Computed values

DFT-PBEsol gives Hf2ZrPd3Zn6 (Imm2) a D(E) averaged from about 0.4 eV below to about 0.4 eV above E_F of 0.418 states/eV per atom, a G_Hill of 28.45 GPa, a Young's modulus (Voigt–Reuss–Hill average) of 80.00 GPa, a Poisson's ratio ν_H in the Hill approximation of 0.406, a longitudinal sound speed in the polycrystalline material of 4.177 km/s and a v_t (polycrystal) of 1.663 km/s. r2SCAN+D3(BJ) gives LaYCu₂Se₄ (P-3m1) a formation energy of -1.27 eV per atom. DFT-PBEsol gives ordered Sn₀.₂Si₀.₈C (I-4m2) a formation energy of 0.00 eV per atom. DFT (LDA) gives Be4CdZn3Te8 (P3m1) a computed smallest direct gap of 1.316 eV. DFT (r2SCAN) gives CdHg₂In₃Sb₃O₃ (Cm) a formation energy of -0.43 eV per atom. DFT-PBEsol gives TlAuI₂ (C2/m) a formation energy of -0.41 eV per atom. RS-DDH predicts that Pb₃MgSe₂Te₂ (R3m) (in the unit cell of Pb₃CdSe₂Te₂) has a computed smallest direct gap of 1.012 eV. hybrid DFT (HSE06) gives Ba₄P₂O (Cmce) (+1% biaxial strain parallel to (001)) a computed electronic band gap of 1.59 eV. PET-OMat-S+D3(BJ) (machine-learned potential) gives GeSbSe₃ (R-3) (uniaxial strain ∥ [1-100]: -0.5%) a wavenumber of the lowest-lying optical phonon at the Brillouin zone centre (negative if imaginary) of 35.78 cm-1. hybrid DFT (HSE06) predicts that ordered Cd₀.₅Hg₀.₅C₂N₂S₂ (I-4) has a computed smallest direct gap of 3.729 eV. Experiment gives it a band gap of 3.27 eV. DD-r2SCANH+SOC gives ordered ZnS₀.₄Se₀.₂Te₀.₄ (Cm) (+2% biaxial strain parallel to (001)) a computed smallest direct gap of 2.205 eV. DFT-PBEsol gives MgZn₂Se₃ (P-3m1) (remark: without LO-TO splitting) a highest-frequency Γ mode without LO–TO splitting of 278 cm-1. hybrid DFT (HSE06) gives Ba3Pt2AuAs3 (R32) a formation energy of -1.10 eV per atom. DFT (r2SCAN) gives LaMgPd₂Zn (I-4m2) (in the unit cell of SrMgPd₂Zn) an out-of-plane (c-axis) ρλ product of 16.57 10⁻¹⁶ Ω m². HISS predicts that Na2O (P42/mnm) has a computed electronic band gap of 3.26 eV. DFT-PBEsol predicts that BaLaIr (P3m1) has a direction-averaged resistivity scaling figure of merit (ρ_0λ) of 36.08 10⁻¹⁶ Ω m², a ρλ figure of merit for basal-plane transport of 32.15 10⁻¹⁶ Ω m², an out-of-plane (c-axis) ρλ product of 47.76 10⁻¹⁶ Ω m², a Poisson's ratio ν_H in the Hill approximation of 0.317, a longitudinal sound speed in the polycrystalline material of 2.198 km/s and a v_t (polycrystal) of 1.138 km/s. SOGGA gives HT-TiPtGe (Pnma) a formation energy of -0.88 eV per atom. PET-OMat-S (machine-learned potential) gives InAl₅P₆ (P3m1) a volume of 21.7 Å3/atom. PET-OMat-S (machine-learned potential) predicts that Cd5S2SeTe2 (R3m) has a G_Hill of 14.96 GPa, a Young's modulus (Voigt–Reuss–Hill average) of 40.13 GPa, a c11 of 62.03 GPa, a c12 of 33.19 GPa, a c13 of 29.01 GPa and a c33 of 71.89 GPa. rVV10 gives GeC₂O₄ (C2/c) (remark: doubtful) an electron band mass of 3.74 m_e. DFT-PBEsol gives Sc2BiS (C2/m) a D(E) averaged from about 0.4 eV below to about 0.4 eV above E_F of 0.593 states/eV per atom. optB88-vdW gives LiCuAl₂Te₄ (I-4) a formation energy of -0.65 eV per atom. LDA (VWN) gives IrNiGe4 (P4/mmm) a D(E) averaged from about 0.2 eV below to about 0.2 eV above E_F of 0.313 states/eV per atom. PET-OMat-S (machine-learned potential) predicts that ordered Pd₃Te₀.₅Se₁.₅ (R3) has a v_t (polycrystal) of 1.783 km/s and a Debye temperature derived from elastic moduli of 220.2 K. DFT-PBEsol gives TiOsIrAl (F-43m) a longitudinal sound speed in the polycrystalline material of 5.802 km/s, a v_t (polycrystal) of 3.306 km/s and a Debye temperature derived from elastic moduli of 455.3 K. DFT (r2SCAN) gives YSc₃S₄ (Pm-3m) (remark: doubtful: it includes the strain energy of another functional's geometry) a formation energy of -2.15 eV per atom. PET-MAD-S 1.6 (machine-learned potential) gives BaPtZnGa₂ (I-4m2) a bulk modulus B of 47 GPa. DFT-PBEsol predicts that NaBeAs (P-6m2) has a computed electronic band gap of 0.48 eV. DFT (r2SCAN) gives Hf₂IrCu (Fm-3m) (in the unit cell of Hf₂FeCu) a wavenumber of the lowest-lying optical phonon at the Brillouin zone centre (negative if imaginary) of 91.05 cm-1. hybrid DFT (HSE06) predicts that CaMg2Ga2 (I4/mmm) (remark: without LO-TO splitting) has a highest-frequency Γ mode without LO–TO splitting of 264 cm-1. DFT (r2SCAN) predicts that ordered CaMnRhAs₁.₅P₀.₅ (C2) has an average distance d_avg from P to the 5 nearest atoms of 2.371 Å and an average distance d_avg from As to the 5 nearest atoms of 2.463 Å. hybrid DFT (HSE06) gives CsK₂BiF₆ (R3) a theoretical density of 3.941 g cm⁻³, an average nearest-neighbor distance of 2.404 Å, a unit-cell edge length a of 6.748 Å, a length of lattice vector c of 17.12 Å and a ⟨d⟩ from the K site to its 6 NNs of 2.691 Å.